How well do first-principles methods describe Na3Ni(CO3)(PO4) (P21/m)?

### Volume
| source | value | notes |
|---|---|---|
| measured | 11.46 Å³/atom | 300 K, diffraction |
| r²SCAN+U | 11.37 Å³/atom | calculated |